compound; symmetry; case; experimental value; functional; atomic volume [A^3/atom]
rhombohedral potassium beryllium phosphide (K4BeP2); No. 166; -; volume 32.36 Å³/atom (diffraction); PET-OMAD-S (machine-learned potential); 31
rocksalt silver bromide; -; -; volume 24.04 Å³/atom (diffraction); PBEsol; 23
rhombohedral lead tin selenide (PbSnSe2); No. 166; -; -; PBE; 29
Be; P63/mmc; -0.75% biaxial strain in the (10-10) plane; unstrained Be (P63/mmc): volume 8.11 Å³/atom (diffraction); MACE-MPA-0 (machine-learned potential); 8
NaNO2; Imm2; -; volume 13.00 Å³/atom (30 K, diffraction); r²SCAN; 13
magnesite (magnesium carbonate); -; +0.8% (10-10) biaxial strain; unstrained MgCO3 (R-3c): volume 9.32 Å³/atom (diffraction); PBEsol; 9
hexagonal tantalum phosphide (TaP); No. 187; -; -; SevenNet-l3i5 (machine-learned potential); 16
antiperovskite La3InN; Pm-3m; -; volume 26.96 Å³/atom (diffraction); PBE; 27
hexagonal niobium tantalum ruthenium carbide (NbTaRuC); No. 187; -; -; PBEsol; 14
zincblende cadmium selenide; No. 216; -; CdSe (P63mc): volume 28.05 Å³/atom (diffraction); Stillinger-Weber (force field); 28
B3 aluminum phosphide; -; +0.5% (001) biaxial strain; -; PBEsol; 21
hexagonal zirconium ruthenium carbide (Zr2RuC); No. 194; -; -; AM05; 15